Calculated properties

## Cd3CaO4 in Cmmm, -0.5% biaxial strain in the (001) plane
r²SCAN results
calculated smallest direct gap: 0.738 eV

## Ag5Cu3 in P2/m
PBEsol results
min. optical phonon freq. at Γ (imag. as negative): 57.01 cm-1

## AlGa3O6 in R3, +1% biaxial strain in the (0001) plane
r²SCAN results
calculated energy gap: 3.94 eV
measured: Al0.5Ga1.5O3 (alloy, monoclinic beta, C2/m): band gap 5.15 eV (film, XPS energy loss onset)

## Rb2VBr5 in I4mm, -0.8% uniaxial strain along [001]
SevenNet-l3i5 (machine-learned potential) results
strain energy: 0.063 meV/atom
axial stress under uniaxial loading (tensile positive): -0.067 GPa

## Pd5Li2Sb in I4/mmm
LDA results
density of electronic states g(E) within roughly 0.2 eV on either side of the Fermi level: 0.414 states/eV per atom

## L12 FePd3, uniaxial strain ε = -0.8% along [110]
LDA results
net magnetization: 1.06 Bohr magnetons per atom
measured: unstrained FePd3 (Cu3Au type, Pm-3m): saturation moment per atom 1.09 μB (0 K, ordered state)

## Li3NbO4 in I-42m, on the lattice of Li3VO4
PET-OMat-S (machine-learned potential) results
shear modulus (VRH average): 32.58 GPa
Hill-averaged Young's modulus: 86.40 GPa
elastic stiffness coefficient c11: 108.9 GPa
elastic stiffness coefficient c12: 69.89 GPa
elastic stiffness coefficient c13: 71.03 GPa
elastic stiffness coefficient c33: 102.4 GPa

## Ta5Mn4Co in P4/mmm, under an applied pressure of 16 GPa
PBEsol+DMFT results
maximum long-time d-shell magnetic moment in the paramagnetic phase: 0.708 μ_B
maximum equal-time d-shell moment: 1.730 μ_B
quasiparticle mass enhancement: 1.685

## CaPt2GaSi in P4/nmm
MACE-MPA-0 (machine-learned potential) results
bulk modulus K: 98 GPa

## Pt2NiAl3 in P-4m2
PBEsol+DMFT results
maximum long-time d-shell magnetic moment in the paramagnetic phase: 0.158 μ_B
maximum equal-time d-shell moment: 1.040 μ_B
quasiparticle mass enhancement: 1.313

## Nb4W2CoCu in R-3m
HSE06 results
density of electronic states g(E) within roughly 0.2 eV on either side of the Fermi level: 0.503 states/eV per atom
degree of spin polarisation around E_F: 19.01 %
largest single-site spin moment (m_max): 1.929 μ_B

## YUBi2 in P4/mmm
PET-OMat-S (machine-learned potential) results
remark: without LO-TO splitting
highest Γ-point phonon frequency: 139 cm-1